First-principles data

hybrid DFT (HSE06) run on Al2TeSe4 (space group I4/m) finished: lattice parameter a = 7.691 Å, lattice parameter c = 6.368 Å, density = 4.386 g/cm³, average nearest-neighbor distance = 2.467 Å, shortest interatomic contact = 2.409 Å
DFT (r2SCAN) run on Mg6InAl (space group P4/mmm) finished: lattice parameter a = 4.435 Å, lattice parameter c = 8.729 Å
DFT (r2SCAN) run on Hf₃NbC₄ (space group Cmmm), oxygen-for-carbon substitution (next to 4 Hf and 2 Nb), 1 in 16 finished: lattice parameter a = 6.515 Å, lattice parameter b = 9.177 Å, lattice parameter c = 3.251 Å, average distance from the dopant site to its 6 nearest neighbors = 2.382 Å, relative change in mean atomic volume = 0.134 %
DFT (r2SCAN) run on BiSb3Te6 (space group Imm2) finished: lattice parameter a = 4.419 Å, lattice parameter b = 6.371 Å, lattice parameter c = 23.06 Å, density = 6.853 g/cm³, average nearest-neighbor distance = 3.083 Å, shortest interatomic contact = 3.004 Å
DFT (r2SCAN) run on Mg₅Sc₆Al (space group Cmmm) finished: lattice parameter a = 5.026 Å, lattice parameter b = 15.10 Å, lattice parameter c = 7.106 Å
DFT-PBEsol run on HfOsAs (space group P31m) finished: lattice parameter a = 6.509 Å, lattice parameter c = 3.930 Å
DFT (r2SCAN) run on TaSi₄C₅ (space group P3m1), bismuth-for-tantalum substitution, 1 in 4 finished: lattice parameter a = 3.128 Å, lattice parameter c = 13.35 Å, average distance from the dopant site to its 4 nearest neighbors = 2.396 Å, relative change in mean atomic volume = 1.770 %
r2SCAN+rVV10 run on BaCrSn2F8 (space group P-1), In substituting for Sn, 1 in 6 finished: lattice parameter a = 4.203 Å, lattice parameter b = 6.243 Å, lattice parameter c = 7.120 Å, average distance from the dopant site to its 6 nearest neighbors = 2.380 Å, relative change in mean atomic volume = -1.385 %
hybrid DFT (HSE06) run on CaPbOPo (space group P4/nmm) finished: lattice parameter a = 4.777 Å, lattice parameter c = 9.278 Å, density = 7.406 g/cm³, average nearest-neighbor distance = 2.555 Å, ⟨dNN⟩ for Pb = 2.538 Å, ⟨dNN⟩ for Ca = 2.180 Å
hybrid DFT (HSE06) run on BaBF₅ (space group Pmn2₁), silicon-for-boron substitution, 1 in 4 finished: lattice parameter a = 5.028 Å, lattice parameter b = 8.816 Å, lattice parameter c = 4.555 Å, average distance from the dopant site to its 4 nearest neighbors = 1.666 Å, relative change in mean atomic volume = 3.400 %
DFT (r2SCAN) run on Hf2N2O (space group I4/mmm) finished: lattice parameter a = 3.980 Å, lattice parameter c = 10.82 Å
hybrid DFT (HSE06) run on Mg₂C₃ (space group C2/m), lead-for-magnesium substitution, 4.17% Pb finished: lattice parameter a = 4.843 Å, lattice parameter b = 4.716 Å, lattice parameter c = 5.060 Å, average distance from the dopant site to its 6 nearest neighbors = 2.591 Å, relative change in mean atomic volume = 2.903 %
DFT (r2SCAN) run on Mo₅Cr₃N₈ (space group Pmm2) finished: lattice parameter a = 2.807 Å, lattice parameter b = 10.96 Å, lattice parameter c = 4.845 Å
DFT (r2SCAN) run on Pd₂Si (space group P31m), nickel-for-palladium substitution (4-fold site), 1 in 18 finished: lattice parameter a = 6.424 Å, lattice parameter c = 3.504 Å, average distance from the dopant site to its 4 nearest neighbors = 2.330 Å, relative change in mean atomic volume = -1.196 %
DFT (r2SCAN) run on MgV₂O₄ (space group I4₁/amd), bismuth-for-magnesium substitution, 1 in 4 (remark: not the ground state) finished: lattice parameter a = 6.027 Å, lattice parameter c = 8.531 Å, average distance from the dopant site to its 4 nearest neighbors = 2.195 Å, relative change in mean atomic volume = 4.922 %
DFT (r2SCAN) run on D022 NbAl₃, bismuth-for-aluminum substitution (site 1 of 2), 1 in 27 finished: lattice parameter a = 3.864 Å, lattice parameter c = 8.629 Å, average distance from the dopant site to its 12 nearest neighbors = 2.913 Å, relative change in mean atomic volume = 2.192 %
DFT (r2SCAN) run on ScPtGa (space group Pnma) finished: lattice parameter a = 6.335 Å, lattice parameter b = 4.342 Å, lattice parameter c = 7.520 Å, density = 9.946 g/cm³, average nearest-neighbor distance = 2.615 Å, shortest interatomic contact = 2.528 Å [lab value: a = 6.308, b = 4.334, c = 7.514 Å (Guinier powder XRD, on the paper's own axes)]
DFT (r2SCAN) run on Zr2TaNb3N6 (space group Pm), O substituting for N (next to 3 Nb and 3 Zr), 1 in 12 finished: lattice parameter a = 3.024 Å, lattice parameter b = 5.599 Å, lattice parameter c = 8.003 Å, average distance from the dopant site to its 6 nearest neighbors = 2.281 Å, relative change in mean atomic volume = 0.203 %
DFT (r2SCAN) run on BaCu4Se3 (space group Cmcm) finished: lattice parameter a = 4.098 Å, lattice parameter b = 15.12 Å, lattice parameter c = 10.34 Å
r2SCAN+rVV10 run on 1T-SiTe₂ finished: lattice parameter a = 3.788 Å, lattice parameter c = 6.778 Å
DFT (r2SCAN) run on MgBiO₃ (space group R3) finished: lattice parameter a = 5.542 Å, lattice parameter c = 14.22 Å
DFT (r2SCAN) run on BGO (Bi₄Ge₃O₁₂) finished: lattice parameter a = 10.54 Å [lab value: a = 10.52 Å]
DFT (r2SCAN) run on CdZnSSe (space group Pmn2₁) finished: lattice parameter a = 4.072 Å, lattice parameter b = 7.066 Å, lattice parameter c = 6.668 Å
DFT (r2SCAN) run on CoPt3Ni2Si6 (space group P4mm), Li substituting for Ni (site 1 of 2), 1 in 8 finished: lattice parameter a = 3.303 Å, lattice parameter c = 14.45 Å, average distance from the dopant site to its 10 nearest neighbors = 2.587 Å, relative change in mean atomic volume = 0.808 %